First-principles data

Ho<sub>5</sub>Os<sub>2</sub>Te<sub>2</sub> (space group No. 64) by r2SCAN (remark: 4f moments left out) => magnetic moment 0.00 μB per atom
ZnAlAsS (space group No. 160) by r2SCAN => formation energy -0.80 eV per atom
L10 platinum manganese by r2SCAN => shear modulus 95 GPa, Young's modulus 242 GPa
SrMg<sub>2</sub>Cu<sub>2</sub> (space group No. 12) by r2SCAN => magnetic moment 0.00 μB per atom
Nd<sub>2</sub>CdSb<sub>4</sub> (space group No. 115), (113)-oriented surface by r2SCAN+rVV10 => surface energy 0.87 J/m²
Ni<sub>3</sub>IrSi<sub>8</sub> (space group No. 221) by r2SCAN => volume 13.6 Å³ per atom
Sc<sub>4</sub>SbS<sub>3</sub> (space group No. 194), (10-13)-oriented surface by r2SCAN+rVV10 => surface energy 1.12 J/m²
MnInO3 (space group P63cm) by r2SCAN+U (remark: the magnetic order is undecided) => magnetic moment 0.27 μB per atom
tetragonal B2Co2Nd (space group #139) by r2SCAN => volume 12.6 Å³ per atom; vs observed: B2Co2Nd (P-1): volume = 12.69 Å³/atom (300 K, diffraction)
CaMg12 (space group I4/mmm) by r2SCAN => formation energy -0.02 eV per atom
Ca<sub>2</sub>RhZn<sub>6</sub> (space group No. 164), (10-10)-oriented surface by r2SCAN => surface energy 0.79 J/m²
LaCoB (space group No. 129) by r2SCAN => bulk modulus 65 GPa
Y<sub>4</sub>MgS<sub>2</sub> (space group No. 63) by r2SCAN => formation energy -1.31 eV per atom
YNiO<sub>3</sub> (yttrium nickelate) (space group No. 62), neutral oxygen monovacancy by r2SCAN => change of the net moment by a vacancy 2 μB
Fe<sub>2</sub>Co<sub>3</sub>Si (space group No. 164), (10-10)-oriented surface by r2SCAN => surface energy 2.69 J/m²
n = 3 Ruddlesden–Popper Sr<sub>4</sub>Ti<sub>3</sub>O<sub>10</sub> by r2SCANh => magnetic moment 0.00 μB per atom